Calculated properties

PET-OMAD-S (machine-learned potential) run on Ca2PI (R-3m) finished: Hill-averaged shear modulus G_H = 21.12 GPa, E_VRH = 52.42 GPa, Poisson's ratio ν_H in the Hill approximation = 0.241, longitudinal acoustic velocity (polycrystalline average) = 4.227 km/s, aggregate shear-wave velocity V_S = 2.469 km/s, θ_D^el = 266.8 K
MACE-MPA-0 (machine-learned potential) run on NbTiN2 (P-6m2) finished: Hill-averaged shear modulus G_H = 176.2 GPa, E_VRH = 439.4 GPa, elastic stiffness coefficient c11 = 561.0 GPa, elastic stiffness coefficient c12 = 160.3 GPa, elastic stiffness coefficient c13 = 162.3 GPa, elastic stiffness coefficient c33 = 512.2 GPa
PET-OMAD-S (machine-learned potential) run on zinc-blende mercuric sulfide finished: Hill-averaged shear modulus G_H = 13.85 GPa, E_VRH = 38.51 GPa, elastic stiffness coefficient c11 = 67.40 GPa, elastic stiffness coefficient c12 = 53.93 GPa, elastic stiffness coefficient c44 = 22.35 GPa, maximum phonon frequency at Γ (simulation cell) = 269.6 cm-1; vs lab value: C11 = 81.3 GPa (cubic), C12 = 62.2 GPa (β, 300 K), C44 = 26.4 GPa (β, 300 K)
PBEsol run on NaCl-type tin(II) selenide finished: Hill-averaged shear modulus G_H = 30.88 GPa, E_VRH = 78.71 GPa, elastic stiffness coefficient c11 = 146.4 GPa, elastic stiffness coefficient c12 = 14.02 GPa, elastic stiffness coefficient c44 = 17.49 GPa, maximum phonon frequency at Γ (simulation cell) = 90.21 cm-1; vs lab value: SnSe (α, Pnma): shear modulus = 16 GPa, Young's modulus = 39 GPa
PBEsol run on rock-salt silver(I) bromide (Fm-3m), at 4 GPa finished: Hill-averaged shear modulus G_H = 11.73 GPa, E_VRH = 33.42 GPa, elastic stiffness coefficient c11 = 117.6 GPa, elastic stiffness coefficient c12 = 51.06 GPa, elastic stiffness coefficient c44 = 4.79 GPa; vs lab value: AgBr (Fm-3m) at ambient pressure: shear modulus = 8.8 GPa, Young's modulus = 25.3 GPa, C12 = 33 GPa (single crystal, 293 K, ultrasonic), C44 = 7.2 GPa (single crystal, 293 K, ultrasonic); AgBr (rock salt, Fm-3m) at ambient pressure: C11 = 56.2 GPa (single crystal)
PBEsol run on B1 strontium monotelluride finished: Hill-averaged shear modulus G_H = 21.92 GPa, E_VRH = 54.61 GPa, elastic stiffness coefficient c11 = 86.59 GPa, elastic stiffness coefficient c12 = 10.35 GPa, elastic stiffness coefficient c44 = 14.87 GPa
PET-OMAD-S (machine-learned potential) run on Mg4Ag3Au (Im-3m) finished: Hill-averaged shear modulus G_H = 29.00 GPa, E_VRH = 76.66 GPa, maximum phonon frequency at Γ (simulation cell) = 258.3 cm-1, E_mix (ref. MgAg and MgAu, both Pm-3m) = -4.485 meV atom⁻¹, Poisson's ratio ν_H in the Hill approximation = 0.322
SevenNet-l3i5 (machine-learned potential) run on TiMo3 (P2/m) finished: Hill-averaged shear modulus G_H = 38.41 GPa, E_VRH = 108.8 GPa, Poisson's ratio ν_H in the Hill approximation = 0.416, longitudinal acoustic velocity (polycrystalline average) = 5.499 km/s, aggregate shear-wave velocity V_S = 2.086 km/s, θ_D^el = 280.9 K
PET-OMAD-S (machine-learned potential) run on Hg4TeSe3 (P-43m) finished: Hill-averaged shear modulus G_H = 13.64 GPa, E_VRH = 37.32 GPa, maximum phonon frequency at Γ (simulation cell) = 161.6 cm-1, E_mix (ref. HgTe and HgSe, both F-43m) = 7.097 meV atom⁻¹, Poisson's ratio ν_H in the Hill approximation = 0.369, longitudinal acoustic velocity (polycrystalline average) = 2.861 km/s
PET-OMAD-S (machine-learned potential) run on ZnTe (F-43m) finished: Hill-averaged shear modulus G_H = 23.45 GPa, E_VRH = 60.69 GPa, elastic stiffness coefficient c11 = 69.01 GPa, elastic stiffness coefficient c12 = 39.19 GPa, elastic stiffness coefficient c44 = 31.76 GPa, maximum phonon frequency at Γ (simulation cell) = 183.8 cm-1; vs lab value: shear modulus = 23 GPa (polycrystal, 298 K), Young's modulus = 60 GPa (polycrystal, 298 K), C11 = 72.2 GPa (cubic), C12 = 40.9 GPa (cubic), C44 = 31.2 GPa (cubic)
PBEsol run on hexagonal-diamond germanium (P63/mmc), at 6 GPa finished: Hill-averaged shear modulus G_H = 50.01 GPa, E_VRH = 127.8 GPa, elastic stiffness coefficient c11 = 168.8 GPa, elastic stiffness coefficient c12 = 64.86 GPa, elastic stiffness coefficient c13 = 48.54 GPa, elastic stiffness coefficient c33 = 199.7 GPa; vs lab value: Ge (Fd-3m) at ambient pressure: shear modulus = 54.6 GPa, Young's modulus = 130 GPa
PET-OMAD-S (machine-learned potential) run on rock-salt potassium bromide finished: Hill-averaged shear modulus G_H = 7.84 GPa, E_VRH = 20.02 GPa, elastic stiffness coefficient c11 = 34.96 GPa, elastic stiffness coefficient c12 = 4.85 GPa, elastic stiffness coefficient c44 = 4.91 GPa, Poisson's ratio ν_H in the Hill approximation = 0.276; vs lab value: shear modulus = 7.2 GPa (rocksalt), Young's modulus = 26.9 GPa (cubic, single crystal), C11 = 34.5 GPa (NaCl type, single crystal, 298 K), C12 = 5.8 GPa (adiabatic), C44 = 5.07 GPa (NaCl structure, single crystal, 298 K, adiabatic, ultrasonic), Poisson's ratio = 0.272 (rock salt, 293 K, Hill average of single-crystal constants, resonance)
PBEsol run on TiSi3C4 (P-4m2), +2% biaxial strain in the (001) plane finished: Hill-averaged shear modulus G_H = 101.2 GPa, E_VRH = 257.2 GPa, elastic stiffness coefficient c11 = 392.1 GPa, elastic stiffness coefficient c12 = 41.07 GPa, elastic stiffness coefficient c13 = 130.4 GPa
PBEsol run on cubic SrF2 (Fm-3m), at 3 GPa finished: Hill-averaged shear modulus G_H = 36.51 GPa, E_VRH = 96.06 GPa, elastic stiffness coefficient c11 = 140.4 GPa, elastic stiffness coefficient c12 = 59.98 GPa, elastic stiffness coefficient c44 = 34.24 GPa; vs lab value: SrF2 (Fm-3m) at ambient pressure: C12 = 45 GPa (single crystal); SrF2 (cubic, Fm-3m) at ambient pressure: shear modulus = 35 GPa (polycrystal, 293 K), Young's modulus = 90 GPa (293 K, polycrystal average from single-crystal data), C44 = 31.7 GPa (single crystal, 298 K); SrF2 (fluorite, Fm-3m) at ambient pressure: C11 = 123.5 GPa (single crystal, 300 K, ultrasonic)
PET-OMat-S (machine-learned potential) run on NiCuRu (P3m1) finished: Hill-averaged shear modulus G_H = 92.00 GPa, E_VRH = 239.0 GPa, elastic stiffness coefficient c11 = 361.2 GPa, elastic stiffness coefficient c12 = 138.4 GPa, elastic stiffness coefficient c13 = 112.9 GPa, elastic stiffness coefficient c33 = 335.8 GPa
PBEsol run on lanthanum yttriate (P-6m2) finished: Hill-averaged shear modulus G_H = 37.31 GPa, E_VRH = 100.2 GPa, elastic stiffness coefficient c11 = 137.4 GPa, elastic stiffness coefficient c12 = 89.84 GPa, elastic stiffness coefficient c13 = 53.07 GPa
SevenNet-l3i5 (machine-learned potential) run on CaAl2C2 (P-3m1) finished: Hill-averaged shear modulus G_H = 89.86 GPa, E_VRH = 215.2 GPa, elastic stiffness coefficient c11 = 269.6 GPa, elastic stiffness coefficient c12 = 59.74 GPa, elastic stiffness coefficient c13 = 46.46 GPa, elastic stiffness coefficient c33 = 227.5 GPa
PET-OMat-S (machine-learned potential) run on TiWAlC (P63mc) finished: Hill-averaged shear modulus G_H = 112.7 GPa, E_VRH = 277.9 GPa, elastic stiffness coefficient c11 = 307.3 GPa, elastic stiffness coefficient c12 = 105.4 GPa, elastic stiffness coefficient c13 = 100.3 GPa, elastic stiffness coefficient c33 = 330.9 GPa
EAM (force field) run on TaW7 (Im-3m) finished: Hill-averaged shear modulus G_H = 144.1 GPa, E_VRH = 371.2 GPa, elastic stiffness coefficient c11 = 473.5 GPa, elastic stiffness coefficient c12 = 202.4 GPa, elastic stiffness coefficient c44 = 150.0 GPa, Poisson's ratio ν_H in the Hill approximation = 0.289
PBEsol run on rock-salt scandium monophosphide finished: Hill-averaged shear modulus G_H = 68.60 GPa, E_VRH = 168.9 GPa, elastic stiffness coefficient c11 = 243.3 GPa, elastic stiffness coefficient c12 = 35.21 GPa, elastic stiffness coefficient c44 = 51.59 GPa, maximum phonon frequency at Γ (simulation cell) = 332.0 cm-1
PBEsol run on rutile GeO2 (P42/mnm), +0.75% biaxial strain in the (001) plane finished: Hill-averaged shear modulus G_H = 128.1 GPa, E_VRH = 320.4 GPa, elastic stiffness coefficient c11 = 269.4 GPa, elastic stiffness coefficient c12 = 150.6 GPa, elastic stiffness coefficient c13 = 158.7 GPa; vs lab value: unstrained GeO2 (P42/mnm): C12 = 188.2 GPa (single crystal, ultrasonics), C13 = 187.4 GPa (single crystal, ultrasonics); unstrained GeO2 (rutile structure, P42/mnm): shear modulus = 150.8 GPa (298 K, isotropic average), C11 = 337.2 GPa (298 K); unstrained GeO2 (tetragonal, P42/mnm): Young's modulus = 378 GPa
PET-OMAD-S (machine-learned potential) run on BaSr (Pm-3m) finished: Hill-averaged shear modulus G_H = 5.44 GPa, E_VRH = 13.79 GPa, maximum phonon frequency at Γ (simulation cell) = 90.05 cm-1, ΔH_mix from the Im-3m end members Ba and Sr = 1.354 meV atom⁻¹, Poisson's ratio ν_H in the Hill approximation = 0.269
PET-OMAD-S (machine-learned potential) run on Li2AuSn (F-43m) finished: Hill-averaged shear modulus G_H = 24.15 GPa, E_VRH = 64.25 GPa, elastic stiffness coefficient c11 = 73.25 GPa, elastic stiffness coefficient c12 = 58.02 GPa, elastic stiffness coefficient c44 = 49.63 GPa, Poisson's ratio ν_H in the Hill approximation = 0.330
PBEsol run on wurtzite carborundum, +0.8% biaxial strain in the (11-20) plane finished: Hill-averaged shear modulus G_H = 182.6 GPa, E_VRH = 425.3 GPa, strain energy = 2.133 meV atom⁻¹, mean in-plane normal stress in the tension-positive convention = 4.340 GPa, Poisson's ratio ν_H in the Hill approximation = 0.165; vs lab value: unstrained SiC (4-layer polytype, P63mc): Young's modulus = 405 GPa (ceramic, mixed 4H/6H, powder with 3.36 wt% O, 3.15 g/cm3); unstrained SiC (4H, P63mc): Poisson's ratio = 0.14; unstrained SiC (phase not stated): shear modulus = 190 GPa (ceramic, approximate value)